Measurements on ZrNiSn (F-43m) find a band gap of 0.5 eV (half-Heusler, single crystal, angle-resolved photoemission spectroscopy). half-Heusler zirconium nickel stannide [F-43m, #216] was studied in r2SCANh, where its calculated E$_g$ equals 0.89 eV.

The (110) surface of MgIn2Te4 [I-4] was studied in r2SCAN (remark: may be polar), where its specific surface energy equals 0.41 J m-2.

Within r2SCAN+rVV10, the GeSb$_2$S$_4$(0001) surface [R-3m, #166] is found to have a specific surface energy of 0.15 J m-2.

the H-type lanthanum pyrosilicate(1 0 0) surface was studied in r2SCAN, where its specific surface energy equals 0.76 J m-2.